Calculated properties

According to PET-OMAD-S (machine-learned potential), Al₄AsSb₃ (I4̄2m, #121) (+2.4% (001) biaxial strain) has an average volume per atom of 28 Å^3/atom.
According to PET-MAD-S 1.6 (machine-learned potential), TaNbMoP₃ (Amm2, #38) (uniaxially strained by +1% along [100]) has an average volume per atom of 15 Å^3/atom.
According to GFN1-xTB (tight binding), Ga₇P₄As₃ (R3m, #160) has an average volume per atom of 23 Å^3/atom.
At the LDA level, Sn₂SiC (P6̄m2, #187) shows an average volume per atom of 22 Å^3/atom.
According to optB88-vdW, rock-salt strontium selenide (Fm3̄m, #225) (at a pressure of 2 GPa) has an average volume per atom of 30 Å^3/atom. Experiment gives SrSe (Fm-3m) at ambient pressure a volume of 30.23 Å³/atom (diffraction).
According to MEAM (force field), hcp yttrium (at a pressure of 8 GPa) has an average volume per atom of 29 Å^3/atom. Measurements on Y (P63/mmc) at ambient pressure find a volume of 33.79 Å³/atom (diffraction).
At the PET-OMAD-S (machine-learned potential) level, GaNbC₂ (P6₃mc, #186) shows an average volume per atom of 13 Å^3/atom.
According to r²SCAN, Al₃PAs₂ (P3m1, #156) has an average volume per atom of 22 Å^3/atom.
At the r²SCAN level, In₅GaN₆ (P3m1, #156) (uniaxially strained by -3% along [112̄0]) shows an average volume per atom of 15 Å^3/atom.
At the MACE-MPA-0 (machine-learned potential) level, α-PbO2-type stannic oxide shows an average volume per atom of 12 Å^3/atom. As measured, SnO2 (P42/mnm) has a volume of 11.92 Å³/atom (diffraction).
At the r²SCAN+rVV10 level, B₂NP (P3̄m1, #164) shows an average volume per atom of 8 Å^3/atom.
At the PET-OMat-S (machine-learned potential) level, Al₆PAs₃Sb₂ (P3m1, #156) (at a pressure of 6 GPa) shows an average volume per atom of 23 Å^3/atom.
According to PBEsol, Fe₄Co₃Mn (P4/mmm, #123) has an average volume per atom of 11 Å^3/atom.
At the PBE level, Au₂HgInSn (P6̄m2, #187) shows an average volume per atom of 25 Å^3/atom.
At the PBEsol level, Cr₂VAs₂I₂ (C2/m, #12) (uniaxially strained by +1.6% along [001]) shows an average volume per atom of 23 Å^3/atom.
According to PET-OMat-S (machine-learned potential), Zn₃InAlO₆ (R3m, #160) has an average volume per atom of 12 Å^3/atom.